Calculated properties

Formula & Space group & Case & Functional & Remark & Result & experiment \\
\hline
Rb$_2$FeSe$_2$O$_6$ & R$\bar{3}$m & neutral Se vacancy, cell size N$_{atoms}$ = 44 & HSE06 & doubtful & calculated widest gap in the density of states around E$_F$ 1.211 eV & - \\
high-pressure delta-vanadium pentoxide & - & substitutional Pb on the vanadium site, 1 out of 8 & HSE06 & - & calculated widest gap in the density of states around E$_F$ 2.763 eV; calculated energy gap between occupied and unoccupied states 0.000 eV & undoped V2O5 (Pmmn): optical gap 2.31 eV (powder, diffuse reflectance) \\